RuCrP (space group #62), +2.4% biaxial strain in the (001) plane, other dimensions held | r2SCAN | largest on-site spin moment 3.409 μ_B | average in-plane stress (tensile positive) 8.688 GPa
O'3-sodium nickel dioxide (space group #12), +1.5% biaxial strain in the (001) plane | r2SCAN | largest on-site spin moment 0.860 μ_B | E_strain 3.928 meV atom⁻¹ | average in-plane stress (tensile positive) 4.381 GPa [lab value: unstrained NaNiO2 (monoclinic Jahn-Teller distorted layered structure, C2/m): ordered moment = 1 μB (powder, for Ni, neutron diffraction)]
Fe2YO6 (space group #162) | HSEsol | largest on-site spin moment 2.112 μ_B
Cu2USr2S5 (space group #12) | LDA | largest on-site spin moment 1.718 μ_B
MnRb3O4 (space group #121), on the lattice of K3MnO4 | r2SCAN | largest on-site spin moment 1.672 μ_B
alpha-O (space group C2/m), +2% uniaxial strain along [010], other dimensions held | PBEsol+SOC | largest on-site spin moment 0.806 μ_B | maximum absolute local orbital moment 0.001 μ_B
CoF2 (space group Pa-3), spins up-up-down-down | r2SCAN-L | largest on-site spin moment 2.668 μ_B [lab value: CoF2 (rutile, P42/mnm): ordered moment = 2.57 μB (powder, for Co, neutron diffraction)]
AlVO3 (space group #194), spins parallel | mBEEF | largest on-site spin moment 1.936 μ_B